First-principles data

compound & space group & case & functional & remark & result & measured \\
\hline
Ta$_2$PdS$_2$Se$_4$ & Cm, no. 8 & 2D sheet, 2 ML & PBE+D3(BJ) & doubtful & E$_{vac}$ − E$_F$ 5.34 eV & - \\
K3NaIn4Te8 & P422 & - & DFT (PBEsol) & - & formation energy from the elements -0.64 eV per atom & - \\
GeSi$_2$C$_2$Sn & Cm, no. 8 & (010) face, 6.9 Å thick film & vdW-DF-C09 & - & calculated band gap 0.23 eV & - \\
Bi$_2$Tl & P6/mmm, no. 191 & (11-20) face, 11.5 Å thick film & r2SCAN meta-GGA & doubtful & average DOS within approximately ±0.2 eV of the Fermi level 0.430 states/eV per atom & - \\
CdMgTe$_2$ & R3m, no. 160 & (11-20) face, 9.3 Å thick film & PBE+D3 & doubtful: it includes the strain energy of another functional's geometry & surface energy 0.38 J m-2 & - \\
InZnScO$_4$ & R3m, no. 160 & $\mathrm{Zn_{In}}^{×}$, supercell size: 28 atoms & DFT (PBEsol) & - & mean radial displacement of the defect's first coordination shell (positive outward) -0.032 Å; largest displacement of a host atom 0.067 Å & - \\
Sn$_2$S$_3$Se & Pmc2$_1$, no. 26 & 2D sheet, layer number N = 1 & PBE+D3(BJ) & - & cleaving energy 0.33 J m-2 & - \\
Ta$_2$Se$_3$S & P3m1, no. 156 & - & PBE+D3(BJ) & - & formation energy from the elements -0.88 eV per atom & - \\
caesium cadmium bromide & P6$_3$/mmc, no. 194 & $\mathrm{In_{Cd}}$, sublattice concentration 1/6 & DFT (PBEsol) & - & calculated maximum bandgap in the neighbourhood of the Fermi energy 1.732 eV; calculated energy separation between the highest filled and lowest empty states 0.151 eV & undoped CsCdBr3 (P63/mmc): optical gap = 4.1 eV (experimental value quoted from earlier work) \\
Cu$_2$Ba$_2$PSb & P-6m2, no. 187 & - & DFT (PBEsol) & - & average DOS within approximately ±0.4 eV of the Fermi level 0.243 states/eV per atom & - \\
Ga3AlN3P & P3m1 & - & DFT (PBEsol) & - & unit-cell parameter a 3.308 Å; c 10.99 Å & - \\
AlAgRbKF$_6$ & F-43m, no. 216 & - & DFT (PBEsol) & - & bulk modulus B 55 GPa & - \\
Zn$_6$P$_3$Br$_2$Cl & P31m, no. 157 & - & DFT-LDA & - & formation energy referenced to the P3m1 phases of Zn$_2$PBr and Zn$_2$PCl -0.517 meV/atom & - \\
La2PdCuSb4 & P-4m2 & neutral La-on-Pd antisite, 32-atom cell & DFT (PBEsol) & - & mean radial displacement of the defect's first coordination shell (positive outward) 0.280 Å; largest displacement of a host atom 0.705 Å & - \\
4H-germanium & P6$_3$/mmc, no. 194 & (0001) face, H-terminated 20.0 Å slab & LAK & doubtful: it includes the strain energy of another functional's geometry & surface energy γ relative to the bulk crystal and gas-phase H$_2$ 0.213 J m-2 & - \\
tetragonal SiS2 & I-42d & (110) surface, 12.0 Å film & DFT (PBE) & - & surface energy 0.56 J m-2 & - \\
MoWSi$_4$ & C2/m, no. 12 & - & MACE-MPA-0 (machine-learned potential) & - & cell volume per atom 13.5 Å³ per atom & - \\
SnCu$_2$Ag & P2$_1$/m, no. 11 & (010) face, 6.5 Å thick film & DFT-LDA & - & E$_{vac}$ − E$_F$ 4.82 eV & - \\
W2S3Te & Pmn21 & sheet, 2 layers & PBE+D3(BJ) & - & ⟨d$_{NN}$⟩ 2.458 Å; out-of-plane distance between the outermost atoms 9.950 Å; mean interlayer distance 6.425 Å & - \\
CuPt-ordered In$_2$SbAs & - & (11-20) face, 8.9 Å thick film & HSE06 hybrid DFT & - & ionization energy 5.08 eV & - \\
W$_2$SeTe$_3$ & Pm, no. 6 & $\mathrm{H_{i}}^{×}$, 24-atom host supercell, chemical potentials taken from the elemental phases & PET-OMat-S (machine-learned potential) & doubtful: it includes the strain energy of another functional's geometry & E$_{form}$ 0.50 eV & - \\
beta-Ag2Te & P21/c & (001) surface, 7.7 Å film & r2SCAN+D3(BJ) & - & calculated minimum vertical band gap 0.808 eV & - \\
body-centered cubic metallic lithium & - & (110) face, 9.7 Å thick film & r2SCAN meta-GGA & - & average DOS within approximately ±0.2 eV of the Fermi level 0.470 states/eV per atom & - \\
tungsten disulphide & - & $\mathrm{Se_{S}}$ in a sheet, sublattice concentration 1/24 & HSE06 hybrid DFT & doubtful & ionization energy 6.03 eV & - \\
alpha-Ga2O3 & R-3c & (0001) surface, 9.0 Å film & rev-vdW-DF2 & - & ionization energy 7.20 eV & - \\
BiCuOTe & P4/nmm, no. 129 & (100) face, 6.0 Å thick film & DFT (PBEsol) & - & surface energy 0.49 J m-2 & - \\
SnPbGe$_2$Bi$_4$Te$_{10}$ & P1, no. 1 & - & GLLB-SC & doubtful & electron effective mass 0.20 m_0 & - \\
Al$_3$Pd$_2$ & C2/m, no. 12 & ε$_{biaxial}$ = -1.5%, strain plane (11-20) & DFT (PBEsol) & - & average DOS within approximately ±0.4 eV of the Fermi level 0.249 states/eV per atom & - \\
Mn3VIn2B4 & Cm & - & DFT (PBEsol) & - & calculated density 7.707 g/cm^3; ⟨d$_{NN}$⟩ 2.068 Å; unit-cell parameter a 5.799 Å; unit cell dimension b 5.854 Å; c 6.370 Å; β (conventional cell) 103.2 ° & - \\
AlBN$_2$ & P3m1, no. 156 & (11-20) face, 7.1 Å thick film & HSE06 hybrid DFT & - & EA 2.13 eV & - \\
wurtzite boron nitride & - & $\mathrm{S_{N}}$, sublattice concentration 1/18 & r2SCAN+D4 & doubtful & total magnetic moment per cell 0.312 μ_B; largest single-site spin moment (m$_{max}$) 0.018 μ_B & - \\
Ti$_3$TaSi$_3$Ge & Pmm2, no. 25 & $\mathrm{Si_{Ti}}^{×}$ (site 3 of 3), 32-atom host supercell, chemical potentials taken from the elemental phases & DFT (PBEsol) & doubtful: it includes the strain energy of another functional's geometry & E$_{form}$ 1.35 eV & - \\